DFT results

When Ag5In [R32] is calculated with r2SCAN meta-GGA, the unit-cell edge length a is 5.069 angstrom, the lattice parameter c is 14.52 angstrom, the mass density is 10.09 g/cm^3 and the average nearest-neighbor distance ⟨dNN⟩ is 2.924 angstrom. We ran r2SCAN meta-GGA on AlB4N5 [R3m] (under biaxial strain of +0.5% in the (0001) plane) and found that its unit-cell edge length a is 2.685 angstrom, its lattice parameter c is 32.83 angstrom, its mass density is 3.409 g/cm^3, its average nearest-neighbor distance ⟨dNN⟩ is 1.570 angstrom, its shortest Al–X distance (X in the first shell) is 1.742 angstrom and its longest Al bond length in the first coordination shell is 1.881 angstrom. When cadmium carbodiimide [R-3m] (under biaxial strain of -1% in the (0001) plane) is calculated with r2SCAN meta-GGA, the unit-cell edge length a is 3.512 angstrom, the lattice parameter c is 14.63 angstrom, the mass density is 4.857 g/cm^3, the average nearest-neighbor distance ⟨dNN⟩ is 1.511 angstrom, the shortest N–X distance (X in the first shell) is 1.227 angstrom and the longest N bond length in the first coordination shell is 1.227 angstrom. Experiment gives unstrained CdCN2 (R-3m) a = 3.532, c = 14.555 Å (diffraction). We ran r2SCAN meta-GGA on RhAsSe [P213] and found that its unit-cell edge length a is 5.969 angstrom, its mass density is 8.021 g/cm^3, its average nearest-neighbor distance ⟨dNN⟩ is 2.442 angstrom, its shortest Se–X distance (X in the first shell) is 2.433 angstrom and its longest Se bond length in the first coordination shell is 2.518 angstrom. As measured, RhAsSe (pyrite type, Pa-3) has a density of 8.16 g/cm³ (298 K, X-ray density).